scheelite-type calcium wolframate by r2SCAN -> crystallographic density Dx 6.14 g/cm³, energy above the convex hull of competing phases -130 meV atom⁻¹, crystal binding energy relative to isolated atoms 6.43 eV/atom [experiment: density 6.1 g/cm³ (scheelite, single crystal)]
Sc4Hf3Zr2C6N2HF in R3m by r2SCAN -> crystallographic density Dx 7.32 g/cm³, energy above the convex hull of competing phases 34 meV atom⁻¹, crystal binding energy relative to isolated atoms 6.96 eV/atom, density of states at the Fermi level 0.08 per eV per atom
Ru₂ThSi₂ in I4/mmm by r2SCAN -> theoretical electronic band gap 0.00 eV
GeSe2 in P-3m1 by r2SCAN+D4 -> crystallographic density Dx 5.51 g/cm³, density of states at the Fermi level 0.058 per eV per atom [experiment: GeSe2 (layered, α-GeS2 type, P21/c): density 4.39 g/cm³]
Sc2RuPt in Fm-3m by r2SCAN -> mean atomic volume 16.8 A^3/atom
Al2H6B3C3P5O20 in P21 by HSE06 -> magnetic moment 0.00 μB per atom
SrLaZnTaO6 in Pc by a hybrid's calculation of manganese's light (HSE06 ΔSCF on r2SCAN+U's structure, scaled to measurement) -> emission energy Eem of Mn²⁺ 1.59 eV
Cd₅HgLi₁₂S₁₂ in Cmm2 by r2SCAN+rVV10 -> incompressibility 50 GPa
Ba₃GeO₄ in R3m, (112̄0) surface plane by r2SCAN (remark: on (11−20), nearest to O) -> r2SCAN activation energy for dissociation of adsorbed NH₃ 0.27 eV, r2SCAN TS energy for NH₃ dissociation relative to the gas-phase molecule and clean surface -0.24 eV, EFS(NH₃ dissociation, adjacent fragments, r²SCAN) -0.38 eV
CaSn in Cmcm by PBEsol -> magnetic moment 0.00 μB per atom
AgY₃SiSe₇ in R3 by r2SCAN+rVV10 -> mean atomic volume 26.4 A^3/atom
layered perovskite lanthanum dititanate in P2₁ by r2SCAN+U -> shear modulus G 72 GPa, tensile modulus 185 GPa
CrAl₃O₆ in R3, (0001) surface plane by r2SCAN -> surface energy per unit area 1.83 J m-2
FePrGe₂ in P1̄, (001) surface plane by r2SCAN -> surface energy per unit area 1.11 J m-2
Y3Ni8Ge8 in I4/mmm, (105) surface, no spin by r2SCAN -> E_vac − EF 4.10 eV
GaCu₄MnBa₄ in P2/m by r2SCAN+rVV10 -> crystallographic density Dx 4.98 g/cm³, energy above the convex hull of competing phases 57 meV atom⁻¹, crystal binding energy relative to isolated atoms 3.27 eV/atom, density of states at the Fermi level 0.72 per eV per atom
Pb₄Pt₃Pd in P3̄m1, (101̄0) surface plane by RPBE (remark: on (10−10), next to Pt) -> DFT-RPBE CH₄ dissociation barrier starting from the gas-phase molecule 1.61 eV, RPBE transition-state energy for CH₄ dissociation 1.61 eV, final-state energy EFS for CH₄ dissociation (adjacent fragments, RPBE) 1.16 eV
HfMgAc₂O₆ in R3̄ by PBE0 -> ΔHf -3.45 eV/atom
ReN2H in P63mc by r2SCAN+rVV10 -> magnetic moment 0.00 μB per atom
Ta8C5 in P63mc by r2SCAN -> crystallographic density Dx 14.74 g/cm³, energy above the convex hull of competing phases 77 meV atom⁻¹, crystal binding energy relative to isolated atoms 8.45 eV/atom, density of states at the Fermi level 0.26 per eV per atom
Cs2HfW2TeO12 in C2/m, neutral O vacancy by HSE06 -> change in total cell magnetization due to one vacancy 0.00 Bohr magnetons
W₂LuSiS₇ in P312 by HSE06+D3 -> ΔHf -1.13 eV/atom
CsAsSeS₅ in P2₁/m by r2SCAN+rVV10 -> mean atomic volume 28.8 A^3/atom
GeNb₂Mo₂S₈ in Imm2 by r2SCAN+rVV10 -> ΔHf -0.96 eV/atom